Computed values

formula  space group  system  theory  remark  result  observed
InGa2P3  I-4m2, No. 119  -  PBEsol  without LO-TO splitting  highest optical phonon frequency at Γ 357 1/cm  -
tetragonal TiH2  -  -  LDA  -  cell volume per atom 7 Å3/atom  volume = 7.25 Å³/atom (diffraction)
NaTlSe2  R-3m  -  LDA  -  cell volume per atom 24 Å3/atom  -
B2 MgAg  Pm-3m, No. 221  -  r2SCAN  -  cell volume per atom 18 Å3/atom  volume = 18.00 Å³/atom (diffraction)
4H-Ge  -  started as P63/mmc  PBEsol  -  cell volume per atom 23 Å3/atom  Ge (Fd-3m): volume = 22.64 Å³/atom (298 K, diffraction)
NaBr  Fm-3m, No. 225  on the lattice of NaCl  PBEsol  -  average nearest-neighbor distance 2.802 Å; mean bond length between the Br site and its 6 nearest neighbours 2.802 Å  -
Cd2BeSeTe2  I-4m2  -  PBEsol  -  effective mass of electrons 0.11 m₀  -
zinc-blende ZnS  F-43m, No. 216  -  HSE06@PBE  -  calculated energy gap 3.4 eV  band gap = 3.6 eV (sphalerite)
β-brass (CuZn)  -  -  r2SCAN  -  density of states within about 0.2 eV of the Fermi energy 0.236 states/eV per atom; ⟨v_F⟩ 14.01 10⁵ m/s; ħω_p (directional average) 9.886 eV; direction-averaged ρλ 7.111 10⁻¹⁶ Ω m²  -
wurtzite MgTe  -  -  PBEsol  -  modulus of rigidity (Hill average) 11.13 GPa; modulus of elasticity (Hill average) 30.30 GPa; C11 52.51 GPa; C12 31.01 GPa; C13 26.26 GPa  -
LaRu2Si2  I4/mmm, No. 139  -  WC  -  density of states within about 0.2 eV of the Fermi energy 0.435 states/eV per atom  -
tetragonal YC2  I4/mmm, No. 139  at 3 GPa  r2SCAN+SOC  -  cell volume per atom 14 Å3/atom  YC2 (I4/mmm) at ambient pressure: volume = 13.95 Å³/atom (diffraction)
3C-SiC  F-43m, No. 216  -  PBE+D3  doubtful  hole conductivity effective mass (directional harmonic mean) 0.492 m₀  hole mass = 0.45 m_e (3C)
TiVGe2  P4/mmm, No. 123  -  r2SCAN  -  resistivity ρ at 300 K 91 micro-ohm cm  -
SrPd2P2  I4/mmm, No. 139  -  PET-OMAD-S (machine-learned potential)  -  enthalpy of formation -0.9 eV per atom  -
RbLuTe2  R-3m, No. 166  -  PBEsol  -  direction-averaged n(0) 2.635  -